Calculated properties

| Formula | Symmetry | System | Theory | Volume [Å³ per atom] | measured |
|---|---|---|---|---|---|
| ordered ScTa₀.₅Nb₀.₅Se₃ | R3 | - | SevenNet-0 (machine-learned potential) | 22.9 | - |
| GaIn₂Sb₃ | P3m1 | - | PET-OMat-S (machine-learned potential) | 34.4 | - |
| ordered Si₀.₅Sn₀.₅ | P3m1 | - | GGA-PBE | 27.9 | - |
| CoP4 | Immm | at 12 GPa | GGA-PBE | 13.1 | - |
| ordered NiGe₀.₁₂₅Si₀.₈₇₅ | Cm | under biaxial strain of +0.8% in the (001) plane | GGA-PBEsol | 12.1 | - |
| ZnSnN₂ (zinc tin nitride) | R3m | under biaxial strain of -2% in the (0001) plane | PET-OMAD-S (machine-learned potential) | 13.1 | - |
| ordered In₀.₆Al₀.₄P₀.₆As₀.₄ | Cm | under biaxial strain of -0.75% in the (001) plane | PET-OMat-S (machine-learned potential) | 24.8 | - |
| half-Heusler MnNiSb | - | - | GGA-PBEsol | 16.4 | volume 17.35 Å³/atom (diffraction) |